First-principles data

| compound | space group | method | remark | V/N [Å³ per atom] | experiment |
|---|---|---|---|---|---|
| cubic TaC | - | GGA-PBE | - | 11.2 | volume 11.04 Å³/atom (diffraction) |
| Ti2N2O | Cmc21, orthorhombic | GGA-PBEsol | - | 16.2 | - |
| PdNiSi2 | P21, monoclinic | GGA-PBEsol | - | 12.6 | - |
| ZrWC2 | P-6m2, hexagonal | GGA-PBEsol | - | 11.5 | - |
| trigonal Ti2C | R-3m, rhombohedral | PET-MAD-S 1.6 (machine-learned potential) | - | 13.3 | - |
| SrSi2 | P4332 | GGA-PBEsol | - | 22.8 | volume 23.26 Å³/atom (diffraction) |
| H4PF | P63mc, hexagonal | PBE+D3(BJ) | - | 22.7 | - |
| Sn3CGe2 | P3m1, trigonal | r²SCAN | - | 24.4 | - |
| Al4AsP3 | Pm, monoclinic | PET-OMAD-S (machine-learned potential) | - | 21.7 | - |
| Cd12Se9Te2S | Cm, monoclinic | SCAN | - | 29.2 | - |
| Cu4Al | R-3m | EAM (force field) | - | 12.4 | - |
| pyrite FeS2 | Pa-3 | GGA-PBE | - | 13.3 | volume 13.24 Å³/atom (diffraction) |
| Zn3Cd5S4Se2Te2 | Cm, monoclinic | r²SCAN | - | 26.2 | - |
| MnP-type PtGe | - | GGA-PBEsol | - | 16.2 | volume 16.08 Å³/atom (diffraction) |
| Mg3STe2 | C2/m | GGA-PBEsol | - | 22.9 | - |
| Zn5Se4Te | I-4m2, tetragonal | GGA-PBEsol | - | 23.4 | - |
| AgSbO3 | R-3c | MACE-MPA-0 (machine-learned potential) | - | 12.6 | AgSbO3 (Fd-3m): volume 13.44 Å³/atom (298 K, diffraction) |
| NiCoPtAl3 | P4mm, tetragonal | PET-OMat-S (machine-learned potential) | - | 12.8 | - |
| HfGeSi4N8 | Pm, monoclinic | GGA-PBE | - | 12.0 | - |
| NbO | Pm-3m, cubic | GGA-PBEsol | - | 12.3 | volume 12.44 Å³/atom (diffraction) |
| zinc-blende ZnO | - | rigid-ion Morse (force field) | - | 11.7 | ZnO (P63mc): volume 11.90 Å³/atom (293 K, diffraction) |
| zinc-blende CdS | - | GGA-PBEsol | - | 24.7 | volume 24.81 Å³/atom (diffraction) |
| Na2ClBr | R-3m, rhombohedral | PET-OMAD-S (machine-learned potential) | - | 24.1 | - |
| thenardite (Na2SO4) | Fddd, orthorhombic | GGA-PBEsol | - | 12.7 | volume 12.67 Å³/atom (diffraction) |
| Sc4InAl2N7 | Cm, monoclinic | GGA-PBE | - | 10.9 | - |
| ZrTa | Cmmm, orthorhombic | SevenNet-l3i5 (machine-learned potential) | - | 20.3 | - |
| alpha-CdSO4 | Pmn21, orthorhombic | PBE+D3 | - | 12.5 | volume 12.12 Å³/atom (diffraction) |
| Ti2HfCN2 | C2, monoclinic | GGA-PBEsol | doubtful: it relaxed to a cell whose proportions differ from the given one's by over 8% | 10.3 | - |
| HfMoO5 | Cm, monoclinic | GGA-PBEsol | - | 14.0 | - |
| InN | F-43m | GGA-PBE | - | 16.0 | InN (P63mc): volume 15.39 Å³/atom (diffraction) |
| SnGeO4 | Immm | GGA-PBE | - | 11.2 | - |
| cubic SrTiO3 | - | GGA-PBEsol | - | 11.8 | volume 11.91 Å³/atom (diffraction) |